Simulation summary

Formula	Space group	System	Method	Remark	Result	observed
monoclinic NbMg31C48	No. 8	-	r2SCANh	-	density 2.73 g cm⁻³; ΔE vs. competing phases 152 meV/atom	-
orthorhombic vanadium antimonate (VSbO4)	No. 60	(0 1 0) surface plane	r2SCAN+rVV10	about 0.8 eV less on a face of like energy; the crystal distorts in a learned potential	electron affinity at the semilocal level 5.27 eV; IE (semilocal DFT) 7.59 eV	-
orthorhombic EuPr5	No. 65	-	r2SCAN meta-GGA	-	mean atomic volume 37.5 Å3/atom	-
TiO2-II	Pbcn	-	r2SCAN meta-GGA	-	compression modulus 229 GPa	bulk modulus 258 GPa (powder)
orthorhombic PbGeS2	No. 31	-	r2SCAN+rVV10	-	enthalpy of formation -0.44 eV per atom	-
CaFe2O4-type strontium yttrium oxide	-	-	PBEsol ΔSCF, scaled to measurement	-	predicted lowest Ce³⁺ 4f → 5d excitation energy 2.60 eV	-
triclinic Bi2O5S(1 1 -1) surface	No. 1	-	r2SCAN+rVV10	-	electron affinity at the semilocal level 4.35 eV; IE (semilocal DFT) 6.79 eV	-
Li3LaPt2	P6/mmm	(10-11) surface	r2SCAN meta-GGA	-	work function 2.64 eV	-
monoclinic TmPb2SbO6	No. 15	-	r2SCANh	-	density 9.48 g cm⁻³; ΔE vs. competing phases 22 meV/atom	-
cubic WZr7Pb8O24	No. 221	-	r2SCANh	-	theoretical energy band gap 0.37 eV	-
orthorhombic GaZr4C2	No. 63	N interstitial (N_i)	r2SCAN meta-GGA	-	binding energy of a single interstitial N atom 1.76 eV; ΔV_rel(N_i) 9.2 Å^3; ΔM_tot of the cell on adding one N atom 0.00 Bohr magnetons	-
monoclinic Ir16TiCa7O48(0 0 1) surface	No. 12	-	r2SCAN meta-GGA	-	E_surf 0.84 J/m²	-
trigonal rubidium thulium double tungstate (RbTmW2O8)	No. 164	-	HSE06 hybrid DFT	4f levels left out	theoretical minimum direct energy gap 6.38 eV; theoretical electronic band gap Eg with SOC included 6.17 eV	-
orthorhombic TiY4Si2O9F6	No. 63	-	r2SCAN+rVV10	-	mean atomic volume 12.5 Å3/atom	volume 12.71 Å³/atom (diffraction)
orthorhombic ZnPrCsSe3	No. 63	-	r2SCAN+rVV10	-	mean atomic volume 31.6 Å3/atom	-
monoclinic Ga11ZnCo4	No. 10	-	r2SCAN meta-GGA	-	G-modulus 67 GPa; modulus of elasticity in tension 169 GPa	-
monoclinic CoTa2Si2(1 1 -2) surface	No. 12	-	r2SCAN meta-GGA	-	work function 4.57 eV	-
rhombohedral Au12Pd5La2	No. 166	-	r2SCAN meta-GGA	-	density 14.59 g cm⁻³; ΔE vs. competing phases 30 meV/atom; cohesion energy 4.06 eV per atom; DOS at EF 0.34 per eV per atom	-
tetragonal SnPb3Te4(0 0 1) surface	No. 123	-	HSE06, as a correction to r2SCAN+rVV10	-	ionisation energy calculated with HSE06 4.01 eV; HSE06 electron affinity 3.51 eV	-
Mg4Ga8Sn3SiN16	I-4m2	(101) surface	r2SCAN meta-GGA	may be polar	E_surf 2.24 J/m²	-
cubic InIr7	No. 225	-	r2SCAN meta-GGA	-	magnetization M 0.00 Bohr magnetons per atom	-
monoclinic IrCa16Si7O32	No. 8	-	r2SCAN meta-GGA	-	density 3.30 g cm⁻³; ΔE vs. competing phases 45 meV/atom; cohesion energy 6.08 eV per atom	-
monoclinic CoZr2P(1 0 -1) surface	No. 11	-	r2SCAN+rVV10	-	E_surf 1.80 J/m²	-
tetragonal GaBe2Ti2(2 0 1) surface	No. 127	-	r2SCAN meta-GGA	-	work function 4.26 eV	-